Computed values

WC gives AlBP2 in Cm, monoclinic a calculated band gap of 0.0 eV.

WC gives In5GaAs6 in Pm, monoclinic a calculated band gap of 0.0 eV.

PBE0@PBE gives a film, in (110) orientation, of SiO2 (thickness ≈ 12 Å) a calculated band gap of 6.6 eV.

DFT (PBE) predicts that ScAlB2N4 in P3m1, trigonal has a calculated band gap of 1.9 eV.

MS2 predicts that the (001) surface of rock-salt ScBi in Fm-3m (8.9 Å film) has a calculated band gap of 0.0 eV.

HSE06@PBE gives TlInS2-II a calculated band gap of 1.0 eV. In the lab, TlInS2 (monoclinic layered, C2/c) shows a band gap of 2.23 eV (300 K, optical measurements).

BLYP predicts that the (100) surface of Ga-I (9.1 Å thin film) has a calculated band gap of 0.0 eV. In experiments on bulk Ga (Cmce), the band gap is 0 eV (a metal, no gap).

optB88-vdW gives HfTiO4 in I-4m2 a calculated band gap of 2.2 eV. As measured, HfTiO4 (orthorhombic, Pbcn) has an optical gap of 3.42 eV (nanostructure, nanocrystalline sputtered film, allowed indirect transition, optical transmission).

HSE06@PBE predicts that InAlO3 in Cc, monoclinic has a calculated band gap of 3.8 eV.

DFT (PBE) predicts that cubic Ag2O has a calculated band gap of 0.0 eV. Experiment gives it a band gap of 1.4 eV.

HSE06@PBE predicts that the (100) surface of Al3PAs2 in I-4m2 (5.9 Å film) has a calculated band gap of 1.0 eV.

DFT-LDA predicts that a nanosheet of SnSSe in P63mc, hexagonal (2 monolayers) has a calculated band gap of 0.7 eV. Experiment gives SnSSe (alloy, P-3m1) a band gap of 1.59 eV (nanostructure, diffuse reflectance).

PBE0 gives rhombohedral perovskite LaAlO3 a calculated band gap of 6.3 eV. In experiments on it, the band gap is 5.6 eV (single crystal, optical measurement).

HSE06 hybrid DFT predicts that a nanosheet of rhombohedral CrCl3 (2 monolayers) has a calculated band gap of 3.9 eV. Measurements on CrCl3 (2D monolayer of edge-sharing CrCl6 octahedra, R-3) find a band gap of 2.68 eV (monolayer, film, 4.3 K, scanning tunnelling spectroscopy).

HSE06 hybrid DFT gives the (11-20) surface of MgCdAsCl in P3m1, trigonal (4.4 Å thin film) a calculated band gap of 2.1 eV.

DFT (PBE) gives scheelite-type PbWO4 a calculated band gap of 3.4 eV. In the lab, PbWO4 (I41/a) shows an optical gap of 4.2 eV (room-temperature reflectance maximum).

DFT-LDA gives the (010) surface of BiVN2F2 in Cmmm, orthorhombic (7.5 Å thin film) a calculated band gap of 0.0 eV.

HSE06 hybrid DFT predicts that a nanosheet of SnSiS2TeSe has a calculated band gap of 0.0 eV.

DFT (PBE) predicts that the (100) surface of Sc4O3Se2S in C2 (13.2 Å film) (remark: doubtful: the cells may differ in a second way, such as a distortion that only some of them made, so their differences needn't come from the stated change) has a calculated band gap of 1.2 eV.

HSE06@PBE predicts that RbTaO3 in P4mm has a calculated band gap of 4.2 eV.

HSEsol gives Sn2Sb2Te5 in Cm, monoclinic a calculated band gap of 0.0 eV.

DFT (PBE) predicts that the (111) surface of Rh (19.7 Å thin film) has a calculated band gap of 0.0 eV. Experiment gives bulk Rh (Fm-3m) a band gap of 0 eV (a metal, no gap).

SCAN gives L10 TiGa in P4/mmm, tetragonal a calculated band gap of 0.0 eV.

PBE+D4 gives the (010) surface of Ag2O3 in Fdd2 (12.9 Å film) a calculated band gap of 0.2 eV.